Simulation summary

With PBE0, we obtain for orthorhombic iron disulfide a calculated smallest direct gap of 3.454 eV.

With r2SCAN+D4, we obtain for Cd₂AsPTe₆ [Cm] (+1.5% [010] uniaxial strain, lateral dimensions fixed) a calculated smallest direct gap of 0.478 eV.

Calculations on a 2D form of GaAlIn₂Se₂Te₂ with HSE06+D3(BJ) yield a calculated smallest direct gap of 1.996 eV.

Calculations on SnZrSe₄ [P3̄m1] with GGA-PBE yield a calculated smallest direct gap of 0.983 eV.

With HSE06@PBE, we obtain for defect chalcopyrite cadmium thiogallate (+1.5% uniaxial deformation along [100]) a calculated smallest direct gap of 3.134 eV. Experiment gives unstrained CdGa2S4 (thiogallate, I-4) a smallest direct gap of 3.25 eV (300 K, forbidden transition, optical).

Calculations on Sc2InGaSe6 [R3] (+3% biaxial strain in the (0001) plane) with GW (G0W0 from PBE) yield a calculated smallest direct gap of 1.272 eV.

Calculations on InSc₂N₃ [Immm] with HSE yield a calculated smallest direct gap of 2.870 eV.

Calculations on lithium gallate [P4/mmm] (+1.6% uniaxial deformation along [001]) with GW (G0W0 from PBEsol) yield a calculated smallest direct gap of 3.276 eV. In the lab, unstrained LiGaO2 (Pna21) shows a band gap of 5.2 eV.

With WC, we obtain for alpha-rhombohedral boron (+3.6% shear, axes [11̄00] and [0001]) a calculated smallest direct gap of 1.687 eV. In the lab, B (amorphous) shows a smallest direct gap of 2.08 eV (298 K, onset of direct absorption, tentative assignment, 0.37 um film, optical absorption).

Calculations on AlGa₂P₃ [C222] (-1.5% isotropic strain within the (010) plane) with PBE0@PBE yield a calculated smallest direct gap of 2.839 eV.

Calculations on 3C-silicon carbide (+1.5% shear, axes [001] and [110]) with GFN1-xTB (tight binding) yield a calculated smallest direct gap of 3.773 eV. As measured, unstrained SiC (cubic, F-43m) has a smallest direct gap of 6.0 eV (300 K).

With HSE06@PBE, we obtain for SnHfPb₂O₆ [Pmm2] (-2% isotropic strain within the (010) plane) a calculated smallest direct gap of 3.956 eV.

Calculations on CdMgS₂ [P3m1] (at the lattice parameters of MgCdSe₂) with r²SCAN yield a calculated smallest direct gap of 2.056 eV.

With GW (G0W0 from PBEsol), we obtain for Ge₄S₂SeTe [Pm] (+2% isotropic strain within the (001) plane) a calculated smallest direct gap of 1.078 eV.

Calculations on HCl [I4mm] with GW (G0W0 from LDA) yield a calculated smallest direct gap of 8.576 eV.

With WC, we obtain for a 2D form of tin disulfide a calculated smallest direct gap of 1.799 eV.

With GW (G0W0 from PBE), we obtain for rubidium bromide [Pm3̄m] (+4.5% shear, axes [001] and [110]) a calculated smallest direct gap of 7.042 eV. Measurements on unstrained RbBr (rocksalt, Fm-3m) find a band gap of 7.4 eV.

Calculations on GeSiO4 [P21/c] (-0.5% uniaxial strain along [100]) with HSE06@PBE yield a calculated smallest direct gap of 4.745 eV.

Calculations on gallium phosphide [R3̄m] with HSE06+D3(BJ) yield a calculated smallest direct gap of 1.915 eV. When GaP (zincblende, F-43m) is measured, the smallest direct gap is 2.78 eV (300 K, at zone centre).

With GGA-PBE, we obtain for Ta₂ScLaO₈ [Cm] a calculated smallest direct gap of 3.728 eV.

With GGA-PBE, we obtain for α-cristobalite silica a calculated smallest direct gap of 6.716 eV. Measurements on SiO2 (P42/mnm) find an optical gap of 8.75 eV (single crystal, 290 K, optical absorption threshold).

Calculations on Li8PbO6 [R-3] (+0.8% uniaxial strain along [0001]) with r²SCAN yield a calculated smallest direct gap of 3.170 eV.

Calculations on CsNaBeF4 [P63] with GGA-PBEsol yield a calculated smallest direct gap of 6.462 eV.

Calculations on carbon [Fd3̄m] (pressure: 6 GPa) with HSE06@PBE yield a calculated smallest direct gap of 6.967 eV. Measurements on C (diamond, Fd-3m) at ambient pressure find a smallest direct gap of 7.4 eV (298 K).

With GLLB-SC, we obtain for PbCl2-type barium bromide a calculated smallest direct gap of 7.789 eV.

Calculations on CdMgSSe [R3m] (+2.25% uniaxial deformation along [112̄0]) with GLLB-SC yield a calculated smallest direct gap of 3.111 eV.

Calculations on Ge₅SiN₈ [F4̄3m] with HSE06@PBE yield a calculated smallest direct gap of 3.039 eV.

With HSE06@PBE, we obtain for β-sodium disulfide (pressure: 2 GPa) a calculated smallest direct gap of 2.343 eV.

With PW91, we obtain for cesium sulfide [P6₃/mmc] a calculated smallest direct gap of 2.455 eV.

Calculations on a 2D form of Sb₆STe₈ with HSE03 yield a calculated smallest direct gap of 1.085 eV.

With GGA-PBE, we obtain for Ga4AlAs5 [I-4m2] a calculated smallest direct gap of 0.451 eV. Experimentally, Al0.2Ga0.8As (alloy, F-43m) has a band gap of 1.76 eV (film, low temperature, -400 mV bias, photocurrent onset).

With r²SCAN, we obtain for cubic BaTiO3 [Pm-3m] a calculated smallest direct gap of 2.301 eV. Measurements on it find a band gap of 3.41 eV (thermal gap from high-temperature equilibrium conductivity (above 600 C), conductivity minimum vs PO2).